Simulation summary

- In2NbVO8 (C2/m), 2 + 2 superlattice: DFT-r2SCAN mass density 4.896 g cm⁻³, average distance from each atom to its closest neighbor 1.833 Å, a-axis length 8.652 Å, unit-cell parameter b 5.897 Å, lattice constant c 13.33 Å, conventional-cell β 90.02 deg
- Ba2MgCu3Sb2P2 (Pmm2), 1 + 1 superlattice: DFT-PBEsol mass density 6.196 g cm⁻³, average distance from each atom to its closest neighbor 2.706 Å, a-axis length 4.413 Å, unit-cell parameter b 4.553 Å, lattice constant c 10.61 Å, mean interatomic distance between antimony and its 4 nearest neighbouring atoms 2.657 Å
- CeCoSiH (P4/nmm): DFT-r2SCAN mass density 6.665 g cm⁻³, average distance from each atom to its closest neighbor 2.312 Å, a-axis length 3.880 Å, lattice constant c 7.551 Å, mean interatomic distance between silicon and its 4 nearest neighbouring atoms 2.266 Å [lab value: a = 3.955, c = 7.861 Å]
- Cd5Y (Cmmm): DFT-r2SCAN mass density 7.908 g cm⁻³, average distance from each atom to its closest neighbor 3.067 Å, a-axis length 4.549 Å, unit-cell parameter b 12.86 Å, lattice constant c 4.674 Å, mean interatomic distance between cadmium and its 12 nearest neighbouring atoms 3.181 Å
- La2AuZnSiGe (P3m1), 2 + 2 superlattice: DFT-r2SCAN mass density 7.558 g cm⁻³, average distance from each atom to its closest neighbor 2.744 Å, a-axis length 4.315 Å, lattice constant c 17.47 Å, mean interatomic distance between silicon and its 3 nearest neighbouring atoms 2.491 Å, mean interatomic distance between germanium and its 3 nearest neighbouring atoms 2.497 Å
- TaMoCu3Ni3 (P3m1), 2 + 2 superlattice: DFT-r2SCAN mass density 10.79 g cm⁻³, average distance from each atom to its closest neighbor 2.551 Å, a-axis length 5.209 Å, lattice constant c 8.432 Å, mean interatomic distance between molybdenum and its 12 nearest neighbouring atoms 2.598 Å, mean interatomic distance between tantalum and its 12 nearest neighbouring atoms 2.609 Å
- CaMgSn2O6 (C2/m), 2 + 2 superlattice: DFT-HSE06 mass density 5.737 g cm⁻³, average distance from each atom to its closest neighbor 2.087 Å, a-axis length 10.06 Å, unit-cell parameter b 3.068 Å, lattice constant c 14.92 Å, conventional-cell β 90.79 deg
- Mg4RhNiAuAg (R-3m), 2 + 2 superlattice: DFT-r2SCAN mass density 7.371 g cm⁻³, average distance from each atom to its closest neighbor 2.677 Å, a-axis length 4.463 Å, lattice constant c 44.17 Å, mean interatomic distance between gold and its 14 nearest neighbouring atoms 2.957 Å, mean interatomic distance between nickel and its 14 nearest neighbouring atoms 2.893 Å
- BaMgO4 (C2): DFT-HSE06 mass density 4.630 g cm⁻³, average distance from each atom to its closest neighbor 1.766 Å, a-axis length 6.613 Å, unit-cell parameter b 3.931 Å, lattice constant c 6.948 Å, conventional-cell β 116.3 deg
- FeCoZnSi (Pmma), 2 + 2 superlattice: DFT-PBEsol mass density 7.974 g cm⁻³, average distance from each atom to its closest neighbor 2.371 Å, a-axis length 3.889 Å, unit-cell parameter b 5.739 Å, lattice constant c 7.771 Å, mean interatomic distance between iron and its 13 nearest neighbouring atoms 2.537 Å
- CaLaCu2Si2Ge2 (Amm2), 1 + 1 superlattice: DFT-r2SCAN mass density 5.579 g cm⁻³, average distance from each atom to its closest neighbor 2.583 Å, a-axis length 4.089 Å, unit-cell parameter b 4.260 Å, lattice constant c 17.34 Å, mean interatomic distance between silicon and its 3 nearest neighbouring atoms 2.423 Å
- MgSnSe2 (P4/mmm), 1 + 1 superlattice: DFT-PBEsol mass density 5.279 g cm⁻³, average distance from each atom to its closest neighbor 2.866 Å, a-axis length 4.064 Å, lattice constant c 5.732 Å, mean interatomic distance between tin and its 6 nearest neighbouring atoms 2.871 Å, mean interatomic distance between magnesium and its 6 nearest neighbouring atoms 2.871 Å
- Ba2Ag2BiSb (P-6m2), 1 + 1 superlattice: DFT-PBEsol mass density 7.300 g cm⁻³, average distance from each atom to its closest neighbor 3.071 Å, a-axis length 4.861 Å, lattice constant c 9.128 Å, mean interatomic distance between bismuth and its 3 nearest neighbouring atoms 2.807 Å, mean interatomic distance between antimony and its 3 nearest neighbouring atoms 2.807 Å
- AlGaTe2 (P4/nmm), 2 + 2 superlattice: DFT-r2SCAN mass density 5.819 g cm⁻³, average distance from each atom to its closest neighbor 2.882 Å, a-axis length 4.140 Å, lattice constant c 11.72 Å, mean interatomic distance between gallium and its 6 nearest neighbouring atoms 2.946 Å, mean interatomic distance between aluminum and its 6 nearest neighbouring atoms 2.912 Å
- HfIrNiSi3 (R3m): DFT-r2SCAN mass density 9.088 g cm⁻³, average distance from each atom to its closest neighbor 2.402 Å, a-axis length 3.972 Å, lattice constant c 20.60 Å, mean interatomic distance between iridium and its 8 nearest neighbouring atoms 2.503 Å
- RhLiZnGa (P-1), 2 + 2 superlattice: DFT-r2SCAN mass density 7.367 g cm⁻³, average distance from each atom to its closest neighbor 2.470 Å, a-axis length 4.955 Å, unit-cell parameter b 5.315 Å, lattice constant c 8.441 Å, mean interatomic distance between zinc and its 11 nearest neighbouring atoms 2.685 Å
- LaSmMn2Ga2 (P4mm), 1 + 1 superlattice: DFT-PBEsol mass density 7.215 g cm⁻³, average distance from each atom to its closest neighbor 2.702 Å, a-axis length 4.210 Å, lattice constant c 6.993 Å, mean interatomic distance between samarium and its 9 nearest neighbouring atoms 3.157 Å, mean interatomic distance between lanthanum and its 9 nearest neighbouring atoms 3.152 Å
- TaSeS (R-3m), 4 + 4 superlattice: r²SCAN+D3(BJ) mass density 7.671 g cm⁻³, average distance from each atom to its closest neighbor 2.528 Å, a-axis length 3.420 Å, lattice constant c 74.88 Å, mean interatomic distance between selenium and its 3 nearest neighbouring atoms 2.581 Å, mean interatomic distance between sulfur and its 3 nearest neighbouring atoms 2.477 Å
- SnGeO4 (Pmma), 2 + 2 superlattice: DFT-PBEsol mass density 5.797 g cm⁻³, average distance from each atom to its closest neighbor 1.930 Å, a-axis length 3.867 Å, unit-cell parameter b 3.877 Å, lattice constant c 9.757 Å, mean interatomic distance between tin and its 6 nearest neighbouring atoms 2.046 Å
- Hf8VMo (P2_1/m), 2 + 2 superlattice: DFT-r2SCAN mass density 12.54 g cm⁻³, average distance from each atom to its closest neighbor 2.783 Å, a-axis length 3.131 Å, unit-cell parameter b 4.835 Å, lattice constant c 27.56 Å, conventional-cell β 90.03 deg
- CuInSeS (I2_12_12_1), 1 + 1 superlattice: DFT-r2SCAN mass density 5.262 g cm⁻³, average distance from each atom to its closest neighbor 2.386 Å, a-axis length 5.653 Å, unit-cell parameter b 5.662 Å, lattice constant c 11.41 Å, mean interatomic distance between selenium and its 4 nearest neighbouring atoms 2.524 Å
- NbPtSe3Te (P3m1): r²SCAN+D3(BJ) mass density 7.762 g cm⁻³, average distance from each atom to its closest neighbor 2.588 Å, a-axis length 3.654 Å, lattice constant c 12.07 Å, mean interatomic distance between niobium and its 6 nearest neighbouring atoms 2.711 Å
- Hf3Zr3Ru4Ir2 (P4/mmm), 1 + 1 superlattice: DFT-r2SCAN mass density 12.82 g cm⁻³, average distance from each atom to its closest neighbor 2.815 Å, a-axis length 4.638 Å, lattice constant c 9.622 Å, mean interatomic distance between hafnium and its 8 nearest neighbouring atoms 2.820 Å, mean interatomic distance between zirconium and its 8 nearest neighbouring atoms 2.820 Å
- SrMgCoGa2 (P4/mmm): DFT-PBEsol mass density 5.097 g cm⁻³, average distance from each atom to its closest neighbor 2.509 Å, a-axis length 4.603 Å, lattice constant c 4.771 Å, mean interatomic distance between strontium and its 12 nearest neighbouring atoms 3.295 Å